| Formula | Symmetry | Method | Cell volume per atom [Å³ per atom] | experiment |
|---|---|---|---|---|
| hexagonal zinc telluride | P63mc, hexagonal | DFT-r2SCAN | 28.6 | volume = 27.59 Å³/atom (diffraction) |